First-principles data

According to PET-OMat-S+D3(BJ) (machine-learned potential), Na4TeO5 (P-1) (-2.4% biaxial strain parallel to (100)) has a volume per atom of 11.7 Å3/atom. Measurements on unstrained Na4TeO5 (P-1) find a volume of 11.88 Å³/atom (diffraction).

At the PET-OMat-S (machine-learned potential) level, Na2H2PCl (Pm) shows a volume per atom of 18.7 Å3/atom.

According to DFT-PBEsol, Co3Hf3Ge2Si (P-62m) has a crystal density of 11.35 g/cm³, an avg. NN distance rNN of 2.497 Å, an a-axis lattice constant of 6.296 Å, a c-axis length of 3.775 Å and a ⟨dNN⟩ (Hf site, 15-fold coordination) of 2.936 Å.

According to DFT-PBE, Ga12HgMn4Dy7 (P4/m) has an E_f of -0.42 eV atom⁻¹.

According to PET-OMAD-S (machine-learned potential), SnSi2 (P3m1) has a volume per atom of 24.4 Å3/atom.

According to DFT-r2SCAN, half-Heusler MnPdSb (F-43m) has a Debye temperature from elastic wave velocities of 240.7 K.

According to optB88-vdW, CuSbS2 (R3m) has a D(E) averaged from about 0.2 eV below to about 0.2 eV above EF of 0.554 states/eV per atom and an average Fermi velocity of 4.272 10⁵ m/s.

According to PBE+U, FeRuBi2O6 (R3) has a total magnetic moment per atom of 0.58 Bohr magnetons per atom.

At the DFT (LDA) level, Pb2FeTaO6 (lead iron tantalate) (P4/mmm) (+0.8% biaxial strain parallel to (001)) (remark: not the ground state) shows a D(E) averaged from about 0.2 eV below to about 0.2 eV above EF of 0.315 states/eV per atom, a degree of spin polarisation around EF of -51.96 % and a maximum spin magnetic moment on a single atom of 3.001 μB. When unstrained Pb2FeTaO6 (alloy, R3m) is measured, the ordered moment is 3.08 μB (for Fe, 10 K, neutron powder diffraction).

According to DFT-PBEsol, SnAl13Co2 (Amm2) has a D(E) averaged from about 0.4 eV below to about 0.4 eV above EF of 0.524 states/eV per atom.

According to DFT-PBEsol, Ta2LiKO6 (R3) (+0.75% biaxial strain parallel to (0001)) has a theoretical VBM–CBM gap of 2.71 eV.

At the DFT-PBEsol level, SiWO5 (Pm) (+1% biaxial strain parallel to (001)) shows a longest O–X distance (X = first-shell neighbor) of 1.880 Å and a lattice strain Δd/d0 of the (001) planes of -0.347 %.

At the SevenNet-l3i5 (machine-learned potential) level, Zn3Mg2O5 (R3m) shows a volume per atom of 12.3 Å3/atom.

According to PW91, Cd3SSe2 (Imm2) has a theoretical VBM–CBM gap of 0.57 eV.

According to PBE+D3, RbC8 (rubidium graphite) (P6/mmm) (-2% biaxial strain parallel to (0001)) has a D(E) averaged from about 0.2 eV below to about 0.2 eV above EF of 0.228 states/eV per atom and a direction-averaged in-plane stress σip (positive for tension) of -13.99 GPa.

According to LDA+SOC, GaB2N2Sb (Cm) (at a pressure of 8 GPa) has a theoretical VBM–CBM gap of 0.00 eV.

According to PET-MAD-S 1.6 (machine-learned potential), Sr2RbAsI2 (P-6m2) has an E_f of -1.69 eV atom⁻¹.

According to DFT-PBEsol, InCr2 (I4/mmm) has a bulk modulus B0 of 177 GPa.

According to DFT-PBEsol, NaReO4 (sodium perrhenate) (I41/amd) has an E_f of -1.74 eV atom⁻¹. As measured, NaReO4 (I41/a) has a formation enthalpy of -1042 kJ/mol (298.15 K).

According to DFT-PBE, fluorite-type nickel disilicide (at a pressure of 4 GPa) has a minimum optical phonon frequency ω_min at the Γ point (imaginary modes negative) of 313.3 cm⁻¹.

At the PET-MAD-S 1.6 (machine-learned potential) level, Mg2SSe (R-3m) shows a volume per atom of 19.1 Å3/atom.

According to PET-OMat-S (machine-learned potential), TiNbTaN3 (P-6m2) has a volume per atom of 10.4 Å3/atom.

According to DFT-PBEsol, Si3GeSn2 (Imm2) (+2% uniaxial strain along [010]) has a longest Si–X distance (X = first-shell neighbor) of 2.592 Å and a mean lateral strain ε_lat of -0.473 %.

According to DFT-PBE, Co4GeSi (P-6m2) has an a-axis lattice constant of 3.944 Å, a c-axis length of 4.953 Å, a crystal density of 8.374 g/cm³ and an avg. NN distance rNN of 2.327 Å.

At the AM05 level, β-cobalt shows a D(E) averaged from about 0.2 eV below to about 0.2 eV above EF of 1.115 states/eV per atom, an average Fermi velocity of 3.806 10⁵ m/s, a degree of spin polarisation around EF of -72.38 % and a maximum spin magnetic moment on a single atom of 1.652 μB. In experiments on Co (cubic close-packed (fcc), nanocrystalline, Fm-3m), the ordered moment is 1.8 μB (film, 21.6 nm, for Co, 300 K, SQUID magnetometry).

At the DFT-PBE level, Y2K2S3O (Pm) shows a volume per atom of 24.4 Å3/atom.

According to DFT-PBE, TiHfTe4 (Pc) has an average distance from the Te site to its first coordination shell of 2.925 Å.

According to DFT-PBEsol, InSc3Y2N6 (P3m1) (using the Y2Sc3GaN6 cell parameters) has a directionally averaged hole effective mass (harmonic mean) of 0.396 m_e.

At the SevenNet-l3i5 (machine-learned potential) level, ZrAl2SrO6 (R32) shows a minimum optical phonon frequency ω_min at the Γ point (imaginary modes negative) of -212.6 cm⁻¹.

According to HSEsol, a sheet of ScSbSe2Te (+0.5% biaxial strain in its plane) (remark: doubtful) has a VBM depth below vacuum of 6.45 eV.

According to DFT (LDA), BaSeS (Cc) has a bulk modulus B0 of 42 GPa.

At the DFT-PBEsol level, monoclinic cobalt monogermanide (C2/m) (remark: doubtful: it includes the strain energy of another functional's geometry) shows an E_f of -0.22 eV atom⁻¹.